Calculated properties

With HSEsol, we obtain for AgLi2CuS2 (No. 187) (at 4 GPa) a calculated VBM–CBM gap of 1.30 eV.
Calculations on ordered Mg0.2Hg0.8S (No. 82) (-1.5% strain applied along the [110] axis) with PET-MAD-S 1.6+D3(BJ) (machine-learned potential) yield a strain energy of 0.545 meV per atom and a stress along the uniaxial loading direction (positive for tension) of -0.416 GPa.
Calculations on InAlPBi (No. 160) with PBE yield a DOS within ~0.2 eV of E_F of 0.232 states/eV per atom and a mean Fermi velocity ⟨v_F⟩ of 4.155 10⁵ m/s.
Calculations on FeCr2S2Se2 (No. 12) (+1.6% (001) biaxial strain, out-of-plane dimension fixed) with PBE yield a calculated VBM–CBM gap of 0.00 eV.
Calculations on SrLaCuO4 (No. 65) with MACE-MPA-0 (machine-learned potential) yield an energy difference ΔE with respect to the I4mm ordered configuration of 0.086 meV per atom.
With PBE, we obtain for Ge3Si2C3 (No. 156) an average volume per atom of 14.1 Å3/atom.
With PBEsol, we obtain for CrF3 (R-3c) (remark: doubtful) a calculated VBM–CBM gap of 0.97 eV.
Calculations on hcp Ti ((0001) in-plane biaxial strain of +0.8%) with revTPSS yield an average volume per atom of 17.1 Å3/atom. Measurements on unstrained Ti (P63/mmc) find a volume of 17.66 Å³/atom (diffraction).